Be₂Si₂As₃P [C2] was studied in HSE06, where its lattice thermal conductivity along a at 300 K by the Boltzmann equation in HSE06 equals 101.64 W/(m K), its lattice thermal conductivity along b at 300 K by the Boltzmann equation in HSE06 equals 99.58 W/(m K), its lattice thermal conductivity along c at 300 K by the Boltzmann equation in HSE06 equals 97.75 W/(m K), its free path beyond which half of the heat is carried at 300 K by the Boltzmann equation in HSE06 equals 681.9 nm, its mean lattice thermal conductivity with one isotope of each element at 300 K by the Boltzmann equation in HSE06 equals 100.61 W/(m K) and its share of the heat-carrying phonons' scattering that is by four-phonon collisions at 300 K by the Boltzmann equation in HSE06 equals 7.7 %.
Within r²SCAN+U, β-chromic phosphate is found to have a density of 3.94 g/cm³ and an energy above competing phases of -36 meV/atom.
Al₆Zn₃La₂ [P6̄2m] was studied in r2SCAN, where its magnetic moment equals 0.00 μB per atom.
niobium digermanide [P6₂22] was studied in r2SCAN, where its magnetic moment equals 0.00 μB per atom.
The (321) facet of Ru₄MgSc₃ [Im3̄m] was studied in r2SCAN, where its surface energy equals 1.79 J/m².
AgCrF6 [P-1] was studied in r2SCAN, where its highest vibration at Γ, without the longitudinal shift equals 640 cm⁻¹, its share of the strongest infrared line in the strength of all equals 34 %, its strength of the strongest infrared line equals 1002 km/mol per formula unit, its strength per volume of all the infrared lines equals 28.61 km/mol per Å³ and its frequency of the strongest infrared line equals 553 cm⁻¹.
Na₂ZrO₆H₆ [R3̄] was studied in r²SCAN+rVV10, where its volume equals 9.5 Å³ per atom.
orthorhombic chromium monoboride was studied in r2SCAN, where its bulk modulus equals 284 GPa. In experiments on CrB (Cmcm), the bulk modulus is 269 GPa (powder, X-ray diffraction under hydrostatic compression).
Within r²SCAN+U, MgFeGeO4 [Pnma] is found to have a bulk modulus of 128 GPa.
Within r²SCAN+rVV10, RhLiTe₂ [P3̄m1] is found to have a density of 7.08 g/cm³, an energy above competing phases of 34 meV/atom, a cohesive energy of 3.80 eV/atom and a states at Fermi level of 0.23 per eV per atom.
Within r2SCAN, the (010) surface of CsSrSiO3(OH) [P21] (remark: may be polar) is found to have a surface energy of 0.55 J/m².
Within r²SCAN+rVV10, GaSc₃C [Pm3̄m] is found to have a shear modulus of 95 GPa and a Young's modulus of 222 GPa.